Calculated properties

A 2D sheet of ε-GaSe (2L) was studied in PBE+D3(BJ), where its valence band maximum below the vacuum level equals 5.46 eV. In experiments on GaSe (P-6m2), the ionisation energy is 5.4 eV (ultraviolet photoemission in ultrahigh vacuum).
ordered Sn0.5Si0.5O2(0 1 0) surface [Cmmm] (slab thickness = 12.9 Å) was studied in LAK, where its valence band maximum below the vacuum level equals 7.61 eV.